formula; space group; system; theory; result; expt.
fct iron platinum; -; +1.6% biaxial strain in the (001) plane, other dimensions held; DFT-LDA; "electronic density of states near the Fermi level (within about 0.2 eV) 0.744 states/eV per atom; ⟨vF⟩ 4.461 10⁵ m/s; degree of spin polarisation around EF -42.07 %; maximum local spin moment 2.911 μB"; FePt (P4/mmm): ordered moment = 2.8 μB (for Fe, by neutron diffraction, on a bulk sample)
ordered ZnS0.8Se0.2; Imm2; -; HSE06@PBE; computed electronic band gap 2.91 eV; -
Rb4TiSe4 (rubidium titanium selenide); P-43m; -; MACE-MPA-0 (machine-learned potential); volume 36.8 Å³/atom; -
RbZn2BO3Br2; R32; -; SevenNet-0 (machine-learned potential); "arithmetic mean of the Voigt and Reuss shear moduli 10.87 GPa; aggregate Young's modulus Y (VRH) 28.76 GPa; second-order elastic constant C11 70.74 GPa; second-order elastic constant C12 30.75 GPa; second-order elastic constant C13 15.26 GPa; second-order elastic constant C33 23.97 GPa"; -
Ni2Mn2O7 (nickel manganese oxide); Fd-3m; -; r²SCAN; total magnetic moment per atom 0.73 μB/atom; -
xanthoconite (silver orthothioarsenite); -; -; r²SCAN; "shortest Ag nearest-neighbour distance 2.466 Å; maximum first-shell bond length around silver 2.599 Å"; -
fcc elemental ruthenium; -; -; GGA-PBEsol; "calculated density 12.55 g/cc; average nearest-neighbour interatomic distance 2.664 Å; a 3.768 Å; minimum nearest-neighbour distance for Ru 2.664 Å"; Ru (hexagonal, P63/mmc): density = 12.41 g/cm³ (293 K)
lutetium orthotantalate (LuTaO4); P-4m2; at 5 GPa; r²SCAN; computed lowest direct band-gap energy E_dir 3.130 eV; -